formula & symmetry & system & method & remark & result & measured \\
\hline
Mg-Gd-Ag compound Mg₂GdAg & I4/mmm, #139 & at 4.5 GPa & PBEsol & - & net magnetic moment μ 0.00 μB per atom & - \\
SiC₂N₄ & Pn3̄m, #224 & - & HSE06 & - & computed minimum direct band gap 5.586 eV & - \\
NbPdSi & Pnma & +2.4% biaxial strain in the (010) plane & r²SCAN & - & unit cell dimension a 6.619 angstrom; b-axis length 3.641 angstrom; lattice parameter c 7.631 angstrom; theoretical density 8.213 g cm⁻³; mean nearest-neighbour distance 2.519 angstrom; smallest first-neighbour distance of palladium 2.427 angstrom & NbPdSi (Pnma): a = 6.43, b = 3.767, c = 7.444 Å (Guinier powder X-ray diffraction, on the paper's own axes) \\
Cs2NaMnH6 & P-3m1 & - & B1WC & - & maximum local spin moment 2.108 Bohr magnetons & - \\
C₆H₈I₄Hg₂N₂ & P1̄, #2 & at 4 GPa & HSE06+D3 & - & average volume per atom 14.7 Å³ per atom & - \\
Zr-Ta-V compound ZrTaV₄ & Cm, #8 & - & PBEsol & - & enthalpy of formation -0.02 eV atom⁻¹ & - \\
SrMgS2 & Pmmn & - & PBEsol & - & static εr 15.0 & - \\
L10 TiRh & - & +4.5% shear strain between [100] and [001] & HSE06 & - & computed electronic band gap 0.00 eV & unstrained TiRh (phase not stated): band gap = 0 eV (a metal, no gap) \\
BaMn₂F₆ (barium manganese fluoride) & P3̄1m, #162 & spins up-up-down & mBEEF & - & maximum local spin moment 4.642 Bohr magnetons; energy difference ΔE with respect to the FM-initialised solution -0.061 meV per Mn atom & - \\
Y₂MnS₄ (yttrium manganese sulfide) & Fd3̄m, #227 & +3% uniaxial strain along [001], other dimensions held & PBEsol & - & average electron effective mass 0.24 m₀ & - \\
Pd-Cd compound Pd₇Cd & Fm3̄m, #225 & - & PBEsol & doubtful & electronic DOS in a window of about ±0.2 eV centered on the Fermi energy 1.447 states/eV per atom & - \\
OsFeP₂ (osmium iron phosphide) & P2₁/m, #11 & - & PET-OMat-S (machine-learned potential) & - & Voigt–Reuss–Hill shear modulus 100.4 GPa; polycrystalline Young's modulus (Hill) 259.9 GPa; Poisson's ratio (Voigt–Reuss–Hill average) 0.295; speed of sound (longitudinal, polycrystalline) 5.842 km/s; aggregate shear-wave velocity VS 3.152 km/s; Debye temperature from elastic wave velocities 449.5 K & - \\